{"formula": "La", "sg": "Im-3m, cubic", "xc": "LDA", "atomic volume [A^3/atom]": 33.5, "expt.": "La (Fm-3m): volume = 37.13 Å³/atom (diffraction)"}
{"formula": "NaI", "sg": "Fm-3m, cubic", "xc": "PET-OMAD-S (machine-learned potential)", "atomic volume [A^3/atom]": 32.9, "expt.": "volume = 33.90 Å³/atom (diffraction)"}
{"formula": "SnZrSr2O6", "sg": "I4/m, tetragonal", "case": "ε_biax = +2% in the (110) plane", "xc": "GGA-PBE", "atomic volume [A^3/atom]": 14.6}
{"formula": "ordered Cs0.75Rb0.25Cl", "sg": "Cmmm, orthorhombic", "case": "Cmmm ordered phase, 33% dissimilar pairs", "xc": "GGA-PBE", "atomic volume [A^3/atom]": 35.9}
{"formula": "AlCr2VO6", "sg": "R3, rhombohedral", "case": "ε_biax = -1% in the (0001) plane", "xc": "GGA-PBE", "remark": "not the ground state", "atomic volume [A^3/atom]": 9.6}
{"formula": "In3PAs2", "sg": "P63mc, hexagonal", "xc": "GFN1-xTB (tight binding)", "atomic volume [A^3/atom]": 27.5}
{"formula": "GaBiN2", "sg": "P3m1, trigonal", "xc": "PET-MAD-S 1.6 (machine-learned potential)", "atomic volume [A^3/atom]": 16.0}
{"formula": "ordered Mg0.5Zn0.5O", "sg": "R-3m, rhombohedral", "case": "ε_biax = +2.4% in the (0001) plane", "xc": "optB88-vdW", "atomic volume [A^3/atom]": 10.2}
{"formula": "Ga3BAs4", "sg": "P-43m, cubic", "xc": "PET-OMAD-S (machine-learned potential)", "atomic volume [A^3/atom]": 20.1}
{"formula": "Bi2In2LaAs", "sg": "P-6m2, hexagonal", "case": "external pressure of 1 GPa", "xc": "PET-OMat-S (machine-learned potential)", "atomic volume [A^3/atom]": 38.5}
{"formula": "NiAs-type MgTe", "sg": "P63/mmc", "case": "-1% biaxial strain in the (10-10) plane", "xc": "GGA-PBEsol", "atomic volume [A^3/atom]": 25.5, "expt.": "unstrained MgTe (P63mc): volume = 33.00 Å³/atom (diffraction)"}
{"formula": "TaK2SbO6", "sg": "P4/mmm, tetragonal", "xc": "PET-MAD-S 1.6 (machine-learned potential)", "atomic volume [A^3/atom]": 12.6}
{"formula": "TiS", "sg": "P-6m2, hexagonal", "xc": "GFN1-xTB (tight binding)", "atomic volume [A^3/atom]": 15.7, "expt.": "TiS (R-3m): volume = 14.86 Å³/atom (diffraction)"}
{"formula": "Cu2V6CO", "sg": "P4/mmm, tetragonal", "xc": "GGA-PBE", "atomic volume [A^3/atom]": 12.1}
{"formula": "RhCu", "sg": "Cmmm", "xc": "PET-MAD-S 1.6 (machine-learned potential)", "atomic volume [A^3/atom]": 13.0}
{"formula": "HfBaO2F2", "sg": "R3m, rhombohedral", "case": "external pressure of 1.5 GPa", "xc": "PET-OMAD-S (machine-learned potential)", "atomic volume [A^3/atom]": 14.1}
{"formula": "Nb2SSe2Te", "sg": "P3m1", "case": "-0.5% biaxial strain in the (0001) plane", "xc": "PBE+D3(BJ)", "atomic volume [A^3/atom]": 21.4}
{"formula": "Mn2K3Cl7", "sg": "I4/mmm, tetragonal", "xc": "GGA-PBE", "atomic volume [A^3/atom]": 27.4}
{"formula": "InS", "sg": "Pnnm, orthorhombic", "case": "initial structure: P21/c", "xc": "MACE-MPA-0 (machine-learned potential)", "remark": "doubtful: it relaxed to a cell whose proportions differ from the given one's by over 8%", "atomic volume [A^3/atom]": 24.9, "expt.": "volume = 23.29 Å³/atom (diffraction)"}
{"formula": "WTiSi4", "sg": "Amm2, orthorhombic", "case": "ε_biax = -3.6% in the (001) plane", "xc": "GGA-PBE", "atomic volume [A^3/atom]": 13.8}
{"formula": "TiSiC2", "sg": "P3m1", "case": "+3% uniaxial strain along [1-100]", "xc": "r²SCAN", "atomic volume [A^3/atom]": 11.9}
{"formula": "InTe", "sg": "P-6m2, hexagonal", "xc": "PBE+D3(BJ)", "atomic volume [A^3/atom]": 35.2, "expt.": "InTe (Fm-3m): volume = 29.22 Å³/atom (diffraction)"}
{"formula": "AlGaInP3", "sg": "P3m1, trigonal", "case": "ε_biax = +1.5% in the (11-20) plane", "xc": "GGA-PBEsol", "atomic volume [A^3/atom]": 22.4}
{"formula": "CuGaO2", "sg": "Pna21", "case": "-1% biaxial strain in the (100) plane", "xc": "GGA-PBEsol", "atomic volume [A^3/atom]": 11.6, "expt.": "unstrained CuGaO2 (Pna21): volume = 11.90 Å³/atom (293 K, diffraction)"}
{"formula": "KMgHBr2", "sg": "Pmmm", "xc": "LDA", "atomic volume [A^3/atom]": 21.9}
{"formula": "Sn3HfO8", "sg": "P-42m, tetragonal", "case": "external pressure of 6 GPa", "xc": "PET-OMAD-S (machine-learned potential)", "atomic volume [A^3/atom]": 10.9}
{"formula": "zincblende HfC", "xc": "PET-OMat-S (machine-learned potential)", "atomic volume [A^3/atom]": 16.0}
{"formula": "BAlSb2", "sg": "R3m, rhombohedral", "case": "ε_biax = -1% in the (0001) plane", "xc": "vdW-DF-C09", "atomic volume [A^3/atom]": 23.6}
{"formula": "CsCrP2Se7", "sg": "C2", "case": "+1% uniaxial strain along [100]", "xc": "GGA-PBE", "atomic volume [A^3/atom]": 31.9}
{"formula": "HfSnS2Se2", "sg": "P3m1", "case": "-1.5% biaxial strain in the (0001) plane", "xc": "PET-OMat-S+D3(BJ) (machine-learned potential)", "atomic volume [A^3/atom]": 23.1}
{"formula": "AlBNAs", "sg": "P-6m2, hexagonal", "case": "ε_biax = +1% in the (0001) plane", "xc": "PET-OMat-S+D3(BJ) (machine-learned potential)", "atomic volume [A^3/atom]": 15.6}
{"formula": "hexagonal GaN", "case": "ε_biax = -1.5% in the (11-20) plane", "xc": "GFN1-xTB (tight binding)", "atomic volume [A^3/atom]": 12.7, "expt.": "unstrained GaN (P63mc): volume = 11.52 Å³/atom (diffraction)"}